L12 TaIr3 (space group Pm-3m), under biaxial strain of +0.75% in the (001) plane
functional: DFT-r2SCAN
density: 20.94 g/cm³
average distance from each atom to its closest neighbor: 2.763 angstrom
shortest Ir nearest-neighbour distance: 2.763 angstrom
longest Ir bond length in the first coordination shell: 2.782 angstrom
ε_zz (z normal to the (001) plane): -0.619 %
measured: unstrained TaIr3 (Pm-3m): density = 20.6 g/cm³ (approximate)

SnGe7 (space group R3), +3.6% biaxial strain in the (0001) plane
functional: DFT-PBE
N(E) within ~0.2 eV of E_F: 0.341 states/eV per atom
strain energy: 15.46 meV/atom
average in-plane stress (σ_xx + σ_yy)/2 (tensile > 0): 2.749 GPa

ordered Ga0.75Al0.25P0.75As0.25 (space group Cm), under biaxial strain of +3% in the (001) plane
functional: PBE+D3(BJ)
calculated bandgap energy: 0.97 eV

Ce1 N1 O4 (space group Cmcm), uniaxially strained by +3% along [100], zero transverse strain
functional: DFT-PBE
average distance from each atom to its closest neighbor: 1.566 angstrom
shortest N nearest-neighbour distance: 1.291 angstrom
longest N bond length in the first coordination shell: 1.296 angstrom

C3 Ge2 Pb1, isolated sheet, in-plane ε_xx = ε_yy = +4.8%
functional: RPBE
N(E) within ~0.2 eV of E_F: 0.152 states/eV per atom

Ni2 Pd1 Pt1 (space group I-4m2)
functional: DFT-PBEsol
net spin moment: 0.53 μB/atom

YTe (yttrium monotelluride) (space group Fm-3m), in the LaTe lattice
functional: DFT-PBE
N(E) within ~0.2 eV of E_F: 0.740 states/eV per atom

delafossite silver indium oxide
functional: MACE-MPA-0+D3(BJ) (machine-learned potential)
shear modulus (VRH average): 31.92 GPa
E_Hill: 86.92 GPa
C11: 144.6 GPa
C12: 57.88 GPa
C13: 74.27 GPa
C33: 293.3 GPa

ideal beta-cristobalite GeO2 (space group Fd-3m), on the lattice of TiO2
functional: DFT-PBE
calculated E_g^dir: 0.935 eV
measured: unstrained GeO2 (rutile, P42/mnm): band gap = 4.6 eV (single crystal, spectroscopic ellipsometry)

Ag1 Au2 Sn3 (space group P-3m1)
functional: r2SCAN+SOC
N(E) within ~0.4 eV of E_F: 0.330 states/eV per atom

ordered Mg0.5Zn0.5O (space group P-3m1), ε_[11-20] = +2.4%, uniaxial
functional: DFT (LDA)
calculated bandgap energy: 1.74 eV
measured: Mg0.5Zn0.5O (alloy): band gap = 4.5 eV (film, metastable solid solution)

Ru4PdNi3Si4 (space group Pm), -1% uniaxial strain along [010]
functional: LAK
N(E) within ~0.4 eV of E_F: 0.647 states/eV per atom

Ag3 Cu3 Sn2 (space group Pm), ε_[001] = -0.8%, uniaxial
functional: DFT-PBEsol
unit-cell edge length a: 7.591 angstrom
cell length b: 4.497 angstrom
c: 7.594 angstrom
density: 9.687 g/cm³
average distance from each atom to its closest neighbor: 2.738 angstrom
shortest Sn nearest-neighbour distance: 2.749 angstrom

Bi1 Ca1 Sc1 Se2 Te2 (space group P2/m)
functional: DFT-PBEsol
density: 5.745 g/cm³
average distance from each atom to its closest neighbor: 2.814 angstrom
unit-cell edge length a: 7.006 angstrom
cell length b: 4.227 angstrom
c: 7.100 angstrom
conventional unit cell angle β: 103.5 degrees

CsCl-type cesium bromide (space group Pm-3m), P = 3 GPa
functional: GW (G0W0@PBE)
calculated E_g^dir: 6.782 eV
measured: CsBr (Pm-3m) at ambient pressure: band gap = 7.3 eV

MoTe2 (molybdenum ditelluride), isolated sheet, in-plane ε_xx = ε_yy = +6%
functional: revPBE
N(E) within ~0.2 eV of E_F: 0.408 states/eV per atom

zinc-blende GaN (space group F-43m)
functional: DFT-PBE
m_e*: 0.16 m_0
measured: electron mass = 0.15 m_e (zincblende)

Mo3 Ni1 (space group Pm-3m)
functional: SCAN
N(E) within ~0.2 eV of E_F: 0.774 states/eV per atom
⟨v_F⟩: 5.378 10⁵ m/s

Ta3 W4 (space group C2/m)
functional: EAM (force field)
shear modulus (VRH average): 111.9 GPa
E_Hill: 292.9 GPa

Cu11 Ni1 (space group P-6m2)
functional: DFT-r2SCAN
calculated bandgap energy: 0.00 eV

rock-salt thulium arsenide
functional: DFT-PBEsol
density: 8.695 g/cm³
average distance from each atom to its closest neighbor: 2.856 angstrom
unit-cell edge length a: 5.711 angstrom
average As-site bond length (6 nearest neighbors): 2.856 angstrom
measured: a = 5.711 Å (diffraction)

Br2 Co1 Cr1 S2, isolated sheet
functional: PET-OMat-S (machine-learned potential)
heat of formation: -0.63 eV/atom

PdO2 (palladium dioxide) (space group P4_2/mnm), P = 2 GPa
functional: DFT-PBE
ΔV/V_0: -1.067 %

Al1 As1 In2 P2 (space group Cm), ε_[010] = -2%, uniaxial
functional: DFT-PBEsol
volume: 24.2 Å^3/atom

Li2NbSe2 (space group P-4m2)
functional: DFT-PBEsol
N(E) within ~0.2 eV of E_F: 1.055 states/eV per atom

h-boron nitride (space group P6_3/mmc), under biaxial strain of -1.2% in the (0001) plane
functional: PBE0@PBE
calculated E_g^dir: 5.663 eV
measured: BN (hexagonal (layered), P63/mmc): smallest direct gap = 6.42 eV (film, 300 K, photocurrent excitation spectroscopy)

Hf1 O6 Si1 Zn2 (space group R3)
functional: DFT-PBEsol
reciprocal of the direction-averaged inverse hole effective mass: 2.901 m_0

Ag1 Mg1 (space group R-3m)
functional: DFT-PBEsol
volume: 18.1 Å^3/atom
measured: Ag1 Mg1 (Pm-3m): volume = 18.16 Å³/atom (diffraction)

Sr2Zn5Cd5 (space group P-6m2)
functional: PET-OMat-S (machine-learned potential)
C44: 20.19 GPa

Bi1 Se4 Ta1, isolated sheet, uniaxial ΔL/L_0 = +0.5% along the in-plane direction orthogonal to a shortest lattice vector
functional: MS2
workfunction: 5.62 eV

MoPb2 (space group P6422), -0.75% uniaxial strain along [1-100]
functional: DFT-PBEsol
strain energy: 0.470 meV/atom
uniaxial normal stress (compression negative): -0.838 GPa

rock-salt sodium iodide, under biaxial strain of -1.2% in the (001) plane
functional: DFT-PBEsol
calculated bandgap energy: 3.64 eV
measured: unstrained NaI (Fm-3m): band gap = 5.8 eV